DFT results

Formula; Symmetry; System; Method; Remark; Result; lab value
intermetallic AuIn2; #225; (110) in-plane biaxial strain of +0.5%; AM05; -; calculated VBM–CBM gap 0.00 eV; unstrained AuIn2 (Fm-3m): band gap 0 eV (a metal, no gap)
InGa3P2As2; P3m1; -; HSE06; -; "a 4.006 Å; c 13.22 Å; D_calc 4.843 g/cc; mean NN distance 2.422 Å; smallest first-neighbour distance of indium 2.500 Å; largest In–ligand distance in the first coordination shell 2.637 Å"; -
intermetallic CuPd2Al4; #65; -; PBEsol; -; mean atomic volume 14.9 A^3/atom; -
strontium metatantalate; #162; -; r2SCAN; -; "D_calc 6.947 g/cc; mean NN distance 2.055 Å; a 5.326 Å; c 5.309 Å; smallest separation between any tantalum atom and another atom 1.992 Å"; -
YGe2 (yttrium germanide); #191; -; LDA; without LO-TO splitting; ω_max(Γ) 208 cm⁻¹; -
ordered CdS0.5Se0.5; #115; (110) in-plane biaxial strain of +3%; r2SCAN; -; mean atomic volume 27.5 A^3/atom; -
CaY2SnC (calcium yttrium tin carbide); #123; -; PBEsol; doubtful; resistivity ρ at 300 K 48.5 μΩ·cm; -
InSbCl6; P312; -; vdW-DF-cx; without LO-TO splitting; ω_max(Γ) 265 cm⁻¹; -
skutterudite cobalt triantimonide; -; -; PET-MAD-S 1.6 (machine-learned potential); -; mean atomic volume 23.2 A^3/atom; volume 23.69 Å³/atom (diffraction)
ZrMgSi (zirconium magnesium silicide); #187; constrained to the ZrZnSi lattice; r2SCAN; -; "density of electronic states g(E) within roughly 0.2 eV on either side of the Fermi level 0.155 states/eV per atom; mean carrier speed at the Fermi energy 4.241 10⁵ m/s; direction-averaged Drude plasma frequency 2.131 eV; ab-plane unscreened plasma frequency 2.119 eV; intraband plasma energy for polarisation parallel to the c axis 2.154 eV; ρ × λ (directional average) 49.98 10⁻¹⁶ Ω m²"; -
BaLaNi2Sb2; P-3m1; -; PBEsol+DMFT; -; "highest long-lived on-site d-electron moment in the paramagnetic (PM) phase 0.133 μB; largest equal-time local magnetic moment of any d shell 0.951 μB; quasiparticle mass enhancement 1.416"; -
LiBC; P-6m2; -; MN12-SX; -; calculated VBM–CBM gap 0.00 eV; -
intermetallic Ru7Al; #42; -; r2SCAN; -; calculated VBM–CBM gap 0.00 eV; -
HgCu2SiSe2Te2; #5; -; HISS+SOC; -; mean atomic volume 25.0 A^3/atom; -
intermetallic BaIr; #166; -; r2SCAN; -; "a 4.393 Å; mean NN distance 2.920 Å; smallest first-neighbour distance of iridium 2.536 Å; largest Ir–ligand distance in the first coordination shell 2.536 Å"; -
NbRu5Si4 (niobium ruthenium silicide); #123; -; HSE06; -; calculated VBM–CBM gap 0.00 eV; -